When intermetallic TaRh2 (No. 141) is calculated with DFT (r2SCAN), the a-axis length is 3.853 Å, the lattice parameter c is 24.07 Å, the volumetric mass density is 14.38 g/cm^3, the average nearest-neighbor distance is 2.684 Å and the shortest nearest-neighbor distance is 2.661 Å.
When Hf4CN (No. 65) is calculated with DFT (r2SCAN), the a-axis length is 7.562 Å, the lattice parameter b is 7.577 Å, the lattice parameter c is 3.292 Å, the volumetric mass density is 13.03 g/cm^3, the average nearest-neighbor distance is 2.244 Å and the shortest nearest-neighbor distance is 2.240 Å.
When Hf6O (hafnium oxide) (No. 148) is calculated with DFT (r2SCAN), the a-axis length is 5.550 Å and the lattice parameter c is 15.29 Å.
When substitutional ruthenium on the niobium site in barium metaniobate (BaNb2O6) (No. 55) (1/8 substitution) is calculated with hybrid DFT (HSE06), the a-axis length is 6.082 Å, the lattice parameter b is 10.45 Å, the lattice parameter c is 3.876 Å, the ⟨d⟩ from the doped site to its 6 NNs is 1.948 Å and the relative change in volume per atom is -0.894 %.
Experiment gives TiGeTe6 (C2/m) a = 13.97, b = 3.875, c = 17.409 Å (single crystal, 293 K, single-crystal X-ray diffraction, on the paper's own axes). Experiment gives TiGeTe6 (monoclinic) a density of 6.39 g/cm³ (single crystal, 113 K, X-ray density). We ran r2SCAN+D3(BJ) on TiGeTe6 (No. 12) and found that its a-axis length is 14.25 Å, its lattice parameter b is 3.911 Å, its lattice parameter c is 17.61 Å, its volumetric mass density is 6.205 g/cm^3, its average nearest-neighbor distance is 2.784 Å and its cell angle beta (conventional cell) is 104.9 degrees.
Experimentally, AgSbF6 (KSbF6 type, cubic, Ia-3) has a density of 4.75 g/cm³ (pycnometry). When silver hexafluoroantimonate (AgSbF6) (No. 225) is calculated with DFT (r2SCAN), the a-axis length is 8.610 Å, the volumetric mass density is 3.576 g/cm^3, the average nearest-neighbor distance is 1.964 Å and the average distance between each F atom and its closest neighbour is 1.901 Å.
We ran hybrid DFT (HSE06) on wolframite-type gallium niobate and found that its a-axis length is 4.604 Å, its lattice parameter b is 5.574 Å, its lattice parameter c is 4.942 Å, its volumetric mass density is 5.936 g/cm^3, its average nearest-neighbor distance is 1.913 Å and its average distance between Nb and its 6 nearest neighbours is 1.992 Å.
We ran DFT (r2SCAN) on substitutional tungsten on the silicon site in thortveitite-type indium disilicate (1/6 substitution) and found that its a-axis length is 6.620 Å, its lattice parameter b is 8.719 Å, its lattice parameter c is 4.853 Å, its ⟨d⟩ from the doped site to its 4 NNs is 1.882 Å and its relative change in volume per atom is 3.736 %.
When substitutional nickel on the cobalt site (next to 6 Co, 1 Mg and 7 Ti) in intermetallic MgTi3Co4 (No. 166) (1/16 substitution) is calculated with DFT (r2SCAN), the a-axis length is 4.216 Å, the lattice parameter c is 20.67 Å, the ⟨d⟩ from the doped site to its 14 NNs is 2.749 Å and the relative change in volume per atom is 0.264 %.
When substitutional antimony on the titanium site in titanium disulfide (TiS2) (No. 141) (1/8 substitution) is calculated with DFT-PBEsol, the a-axis length is 6.899 Å, the lattice parameter c is 9.714 Å, the ⟨d⟩ from the doped site to its 6 NNs is 2.552 Å and the relative change in volume per atom is 3.985 %.
As measured, Pd3Pb2Te2 (Pmmn) has a = 5.938, b = 8.599, c = 6.317 Å (diffraction, on the paper's own axes). When pašavaite (Pd3Pb2Te2) is calculated with DFT (r2SCAN), the a-axis length is 5.988 Å, the lattice parameter b is 8.668 Å and the lattice parameter c is 6.596 Å.
When Al substituting for Hg (site 2 of 2) in CdHg3Te4 (P-4m2) (1 in 12) is calculated with DFT (r2SCAN), the a-axis length is 4.653 Å, the lattice parameter c is 13.09 Å, the ⟨d⟩ from the doped site to its 4 NNs is 2.672 Å and the relative change in volume per atom is -0.083 %.
When substitutional titanium on the zirconium site in intermetallic Zr3Au2Al (No. 227) (1/12 substitution) is calculated with DFT (r2SCAN), the a-axis length is 12.31 Å, the ⟨d⟩ from the doped site to its 14 NNs is 3.154 Å and the relative change in volume per atom is -1.063 %.
When CeZn5 (P6/mmm) is measured, a = 5.416, c = 4.265 Å (diffraction). We ran DFT-PBEsol on intermetallic CeZn5 (No. 191) and found that its a-axis length is 5.269 Å and its lattice parameter c is 4.186 Å.
We ran DFT (r2SCAN) on Sn substituting for Pb in SrCaPb (Pnma) (1 in 8) and found that its a-axis length is 8.507 Å, its lattice parameter b is 5.204 Å, its lattice parameter c is 9.658 Å, its ⟨d⟩ from the doped site to its 9 NNs is 3.462 Å and its relative change in volume per atom is -0.270 %.
We ran DFT-PBEsol on a (0001) slab of intermetallic Sc3Zr (≈8-Å-thick layer) and found that its a-axis length is 6.497 Å, its average nearest-neighbor distance is 3.069 Å and its vertical height h between the lowest and highest atoms is 4.943 Å.